DFT results

AlC3Nb4 [No. 194] by revPBE+D3 -> isotropic shear modulus 164 GPa, isotropic Young's modulus 399 GPa, isotropic Poisson's ratio 0.220, elastic constant C11 457 GPa, elastic constant C12 134 GPa, elastic constant C13 146 GPa [expt.: shear modulus = 127 GPa (413 MAX phase), Young's modulus = 306 GPa (413 MAX phase), Poisson's ratio = 0.2 (413 MAX phase)]
delta-hafnium(III) nitride by PBE+D3 -> longitudinal speed of sound 5.96 km/s, transverse speed of sound 3.41 km/s, Debye temperature 492 K [expt.: Debye temperature = 291 K (NaCl type, 298 K, diffraction, X-ray Debye-Waller factors)]
δ-tantalum(III) nitride by HSE06 -> energy of formation -0.90 eV per atom [expt.: TaN (phase not stated): formation enthalpy = -58.2 kcal/mol (298 K)]
brown phase BaCuNd2O5, using the r2SCAN-rVV10 relaxed structure by HSE06 (remark: on the structure from r²SCAN+rVV10, of the electrons alone, at long wavelengths) -> refractive index 2.11, birefringence 0.0228
AlGeNd [No. 109] by revPBE+D3 -> longitudinal speed of sound 5.15 km/s, transverse speed of sound 3.12 km/s, Debye temperature 368 K
baghdadite (Ca3O9Si2Zr) by HSE06+D3 -> energy of formation -3.34 eV per atom
D023 hafnium trialuminide by vdW-DF3-opt2 -> volume 17.0 Å³ per atom
dilithium tetraborate (Li2B4O7) [No. 110] by PBE -> energy of formation -2.42 eV per atom [expt.: formation enthalpy = -804 kcal/mol, or -2.68 eV/atom (298 K)]
Al4W [No. 8] by revTPSS -> volume 15.8 Å³ per atom
tetragonal RhTi by optB88-vdW -> net moment 0.00 μB per atom
lithium azide (LiN3) [No. 12] by PBEsol -> bulk modulus 37 GPa [expt.: bulk modulus = 19.1 GPa (equation of state)]
marcasite-type ruthenium diantimonide [No. 58] by HSE06+D3 -> energy of formation -0.51 eV per atom [expt.: formation enthalpy = -50.4 kJ/mol (give or take 0.016, by direct synthesis calorimetry)]
Tl [P63/mmc] by MS2 -> longitudinal speed of sound 1.98 km/s, transverse speed of sound 0.750 km/s, Debye temperature 80.7 K [expt.: longitudinal speed of sound = 1630 m/s (hcp), transverse speed of sound = 480 m/s, Debye temperature = 78.5 K (low-temperature value)]
europium oxysulfate (Eu2O2(SO4)) [No. 15] by RPBE -> spin moment of Eu 6.08 μB, spin moment of O 0.27 μB
molybdenum oxide dichloride (MoOCl2) [No. 12] by PBE+U -> volume 24.2 Å³ per atom
α-dicobalt silicate by HSE06 -> elastic constant C33 302 GPa, elastic constant C44 66.5 GPa, elastic constant C66 51.3 GPa